Calculated properties

[HSE06+D3(BJ)] InGaSSe (space group R3m): theoretical energy band gap = 1.5 eV
[DFT (PBEsol)] TiTaWMo (space group Pm): theoretical energy band gap = 0.0 eV
[HSEsol] Ba4PBiO (space group I4mm), [100]–[001] shear strain: +2.25%: theoretical energy band gap = 1.0 eV
[HSE06 hybrid DFT] rhombohedral BiAlO3 (space group R3c), +6.75% shear strain between [1-100] and [11-20]: theoretical energy band gap = 3.8 eV
[LAK] TaWRu4Rh2 (space group P4/mmm): theoretical energy band gap = 0.0 eV
[HSE06 hybrid DFT] RbSc2Cl7 (space group Cmmm): theoretical energy band gap = 3.9 eV
[DFT (PBEsol)] LiCdInSe3 (space group Cm), +2.4% biaxial strain in the (001) plane: theoretical energy band gap = 1.0 eV
[DFT (PBEsol)] MgAgZn (space group I4mm): theoretical energy band gap = 0.0 eV
[PBE0] CsLaSeTe (space group R3m): theoretical energy band gap = 3.1 eV
[LAK] SrSnSe2 (space group Cm): theoretical energy band gap = 1.0 eV
[HSE06+D3(BJ)] 3R-InSe: theoretical energy band gap = 1.1 eV [expt.: band gap 1.35 eV (at an unstated temperature, from exciton peaks in transmission)]
[HSE12s] SrBi2ZrO6 (space group R3), at 6 GPa: theoretical energy band gap = 4.2 eV
[HSE06 hybrid DFT] TiPt4Al (space group Cmmm): theoretical energy band gap = 0.0 eV
[r²SCAN+D3(BJ)] Sr2SnO4 (space group Cmce), -1% (100) biaxial strain: theoretical energy band gap = 3.9 eV [expt.: unstrained Sr2SnO4 (Cmce): optical gap 4.6 eV (roughly, at an unstated temperature, by optical absorption)]
[DFT (PBEsol)] HfZnIn (space group P6_3/mmc): theoretical energy band gap = 0.0 eV
[HSE06 hybrid DFT] Li3VSe2Te2 (space group Cmm2), keeping the Li3NbSe2Te2 lattice: theoretical energy band gap = 2.0 eV
[HSE06+D3(BJ)] AlSiS (space group R-3m), at 1 GPa: theoretical energy band gap = 1.5 eV
[BLYP] Cd2Hg3Se5 (space group R3m): theoretical energy band gap = 0.0 eV
[DFT (PBEsol)] MgZn5O6 (space group P31m): theoretical energy band gap = 1.1 eV
[HSE06 hybrid DFT] Ca2IrPtZn (space group Cm): theoretical energy band gap = 0.0 eV
[evGW0@PBEsol] SrPdH4 (space group Immm), [001]–[100] shear strain: +4.5%: theoretical energy band gap = 2.9 eV
[HSE06 hybrid DFT] K2Li4BiAs (space group Pmm2): theoretical energy band gap = 0.8 eV
[MGGAC] LiBaTlSb2 (space group I-4m2), keeping the LiBaInSb2 lattice: theoretical energy band gap = 0.0 eV
[BEEF-vdW] Ge4S3SeTe4 (space group P3m1): theoretical energy band gap = 0.0 eV
[DFT (PBEsol)] double perovskite Cs2NaYCl6: theoretical energy band gap = 5.0 eV
[DFT (PBEsol)] La2Ag5PtAl4 (space group Cmmm): theoretical energy band gap = 0.0 eV
[r2SCAN meta-GGA] AlP (space group P42/mnm): theoretical energy band gap = 2.2 eV [expt.: AlP (zincblende, F-43m): band gap 2.41 eV (300 K, indirect)]
[HSE06 hybrid DFT] Sr2Au2MgO2Se2 (space group I4/mmm): theoretical energy band gap = 1.0 eV
[BEEF-vdW] BaSrAu4 (space group Immm): theoretical energy band gap = 0.0 eV
[rev-vdW-DF2] AuZrAsO5 (space group C2/c): theoretical energy band gap = 1.9 eV
[HSE06 hybrid DFT] Hf2Ti3Mn (space group R-3m): theoretical energy band gap = 0.0 eV
[GW (G₀W₀@HSE06)] BaAg2SnS4 (space group I222): theoretical energy band gap = 1.8 eV [expt.: band gap 1.77 eV (orthorhombic, single crystal)]